DFT results

P2Te3 in C2/m | PBEsol+D3(BJ) | density of states within about 0.2 eV of the Fermi level 0.237 states/eV per atom
Sc3Ni4Zn2 in C2/m | DFT (r2SCAN) | energy of formation -0.41 eV/atom
ZrSe3 in Cmcm, under biaxial strain of -1% in the (010) plane | r2SCAN+D3(BJ) | volume 24.0 Å³/atom; vs expt.: unstrained ZrSe3 (P21/m): volume = 23.74 Å³/atom (diffraction)
SbTe2 in C2/m | DFT (r2SCAN) | calculated band gap 0.00 eV
Nb6W in R-3 | PET-OMAD-S (machine-learned potential) | lowest optical phonon at the zone centre (negative if imaginary) 104.3 cm⁻¹
alpha-nitrogen (N) | HSE06+D3 (remark: doubtful: the pseudopotential, basis or grid may have caused an error) | mean electron mass 1.56 m_e
MgTaCo4Ga2 in P4/mmm, ε = +2.25% along [110], all other strain components zero | DFT (r2SCAN) | mean distance to the nearest neighbour 2.545 Å | shortest distance from Mg to its first shell of neighbours 2.566 Å | longest distance from Mg to its first shell of neighbours 2.566 Å
Fe3Cu2Co2 in C2/m, at the lattice parameters of Ru3Cu2Co2 | PBEsol+SOC | density of states within about 0.2 eV of the Fermi level 1.010 states/eV per atom | largest spin moment on one atom 2.594 μB | largest orbital moment on one atom, in size 0.101 μB
Cd2ZnS3 in I4/mmm | SevenNet-l3i5 (machine-learned potential) | volume 19.6 Å³/atom
InGaTe2 in I4cm | PBEsol0 (remark: doubtful: it includes the strain energy of another functional's geometry) | energy relative to the I222 structure -48.31 meV/atom
LaAlO in P4/nmm | DFT (PBEsol) | energy of formation -1.94 eV/atom
Fe5Co3Ni6 in Cm | PET-OMat-S (machine-learned potential) | bulk modulus 147 GPa
Mn5Ni7 in Cmmm | DFT (r2SCAN) | density 7.876 g/cm³ | mean distance to the nearest neighbour 2.505 Å | lattice constant a 5.261 Å | lattice constant b 16.03 Å | lattice constant c 3.429 Å | mean distance from the Mn site to its 12 nearest neighbours 2.604 Å
SrIn6Zn4 in P-6m2 | MACE-MPA-0 (machine-learned potential) | elastic constant C44 8.88 GPa | Poisson's ratio (Hill average) 0.403 | longitudinal speed of sound in a polycrystal 2.701 km/s | transverse speed of sound in a polycrystal 1.089 km/s | elastic Debye temperature 127.7 K
Mo3InO9 in P6mm | DFT (PBEsol) | net moment 0.04 μB/atom
V3Ag in Pm-3m, at 5 GPa | DFT (PBEsol) | density of states within about 0.2 eV of the Fermi level 1.597 states/eV per atom | mean Fermi velocity 2.499 10⁵ m/s